B1 ZnS | PBEsol | V/N 16 A^3/atom [lab value: ZnS (4-layer polytype, P63mc): volume 19.81 Å³/atom (diffraction)]
Hf2ZrSnO8 (P-42m) | PBE | V/N 11 A^3/atom
HfFe2 (Fd-3m) | PBEsol | V/N 14 A^3/atom
AlBN2 (Cm) | PBE | V/N 9 A^3/atom